## Fe2NiLi2O5 in Cmcm
r2SCAN+U results
calculated band gap: 2.25 eV

## CaLiSb in Pnma
HSE results
calculated band gap: 1.23 eV

## K3Ag2Te2Cl in R-3m, start: r²SCAN
GW (G0W0 from r2SCAN) results
calculated band gap: 1.96 eV

## BiCuOS in P4/nmm
HSE06+D3 results
calculated band gap: 1.63 eV
expt.: band gap = 1.1 eV (tetragonal ZrCuSiAs type, powder, 300 K, UV-Vis diffuse reflectance)

## AuCs3O in Pm-3m
r2SCANh results
calculated band gap: 0.66 eV

## Ba2CuSbTe in P63/mmc
HSE results
calculated band gap: 0.85 eV

## LaCsGeS4 in P21
GGA-PBE results
calculated band gap: 2.51 eV
expt.: LaCsGeS4 (P212121): band gap = 3.6 eV

## TaNdO4 in P21/c
r2SCAN+rVV10 results
remark: 4f levels left out
calculated band gap: 4.12 eV